Simulation summary

MACE-MPA-0 (machine-learned potential) gives CoNiB (space group Fmmm) (pressurized to 4 GPa) a V/N of 8.5 A^3/atom. PET-OMAD-S (machine-learned potential) predicts that a sheet of InI has a lowest zone-center optical phonon frequency (negative if imaginary) of 23.91 cm^-1. PET-OMat-S (machine-learned potential) gives Ge₃Si₃N₈ (space group C2) (ε_biax = -1.2% in the (010) plane) a V/N of 10.5 A^3/atom. In experiments on NaMnF4 (P21/c), the ordered moment is 3.5 μB (for Mn, 4 K, neutron powder diffraction). PBE+U gives NaMnF₄ (space group P2₁/c) a maximum local spin moment of 3.860 μ_B. As measured, GaSb (F-43m) has a bulk modulus of 55 GPa (cubic). DFT-LDA gives zincblende GaSb a bulk modulus K of 56 GPa. GGA-PBEsol predicts that Li₂TaNbO₆ (space group R3) (pressurized to 6 GPa) has a hole effective mass (harmonic mean over directions) of 2.259 m₀. DFT-LDA predicts that AgAlSeS (space group I2₁2₁2₁) (ε_biax = -3% in the (001) plane) has a calculated minimum direct band gap of 1.426 eV. GGA-PBE predicts that NaScSn₂O₆ (space group C2/m) has a mean Sc-site bond distance (CN = 6) of 2.136 angstrom.